At the HSE06@PBE level, Be$_3$ZnO$_4$ (I$\bar{4}$2m) shows a computed minimum vertical band gap of 6.166 eV. At the PET-MAD-S 1.6 (machine-learned potential) level, Ge$_5$C$_3$ (P$\bar{4}$3m) (remark: without LO-TO splitting) shows a top zone-centre optical mode of 609 cm-1. At the GGA-PBEsol level, Ta$_2$NbP$_3$ (P$\bar{3}$m1) shows a ΔH$_f$ of -0.57 eV atom⁻¹. At the GGA-PBEsol level, PbSi$_3$CGe$_3$ (Pmm2) (under biaxial strain of +2% in the (100) plane) shows a lattice parameter a of 3.565 Å, a b-axis lattice constant of 8.144 Å, a c lattice constant of 5.505 Å, a density of 5.417 g cm⁻³, a mean nearest-neighbour distance of 2.243 Å and a minimum distance from C to its nearest neighbors of 1.958 Å. At the DFT-LDA level, fluorite-type Al2Cu (Fm-3m) shows a V/N of 15.4 Å^3/atom. In the lab, Al2Cu (I4/mcm) shows a volume of 14.96 Å³/atom (diffraction). At the GGA-PBE level, hexagonal FeSe (P63/mmc) (-0.75% biaxial strain in the (0001) plane) shows a lattice strain Δd/d$_0$ of the (0001) planes of 0.487 %. According to r2SCAN meta-GGA, PbSiGe2 (P3m1) (-2.25% uniaxial strain along [0001], other dimensions held) has an electronic density of states near the Fermi level (within about 0.2 eV) of 0.087 states/eV per atom, an energy relative to the unstrained structure of 5.356 meV atom⁻¹ and a σ$_{uniaxial}$ (tensile > 0) of -2.974 GPa. According to DFT-LDA, 1T-SnSSe has a V/N of 23.2 Å^3/atom. At the GGA-PBEsol level, Bi4NO4Br (C2/m) (-3% uniaxial strain along [010]) shows a V/N of 17.7 Å^3/atom. At the GFN1-xTB (tight binding) level, HfTi6C7 (R-3m) (at 4 GPa) shows a V/N of 9.9 Å^3/atom. According to GGA-PBE, IrSb$_3$ (Im$\bar{3}$) (in the CoSb$_3$ lattice) has a mean nearest-neighbour distance of 2.578 Å and an average distance from the Ir site to its 6 nearest neighbors of 2.578 Å. At the r2SCAN meta-GGA level, WTi2SiO8 (Pm) shows a V/N of 10.0 Å^3/atom. At the PET-OMat-S (machine-learned potential) level, PbSi$_3$C$_2$Ge$_2$ (Amm2) shows a V/N of 17.9 Å^3/atom. At the DFT-LDA level, Mn$_2$Co$_4$GeSb (R$\bar{3}$m) shows a ΔH$_f$ of -0.09 eV atom⁻¹. At the r2SCAN meta-GGA level, TaNbGa6 (P4/mmm) (-1.5% biaxial strain in the (001) plane) shows a V/N of 15.2 Å^3/atom. According to PW91, Ni$_5$Ge$_3$ (C2/c) has a computed bandgap of 0.00 eV.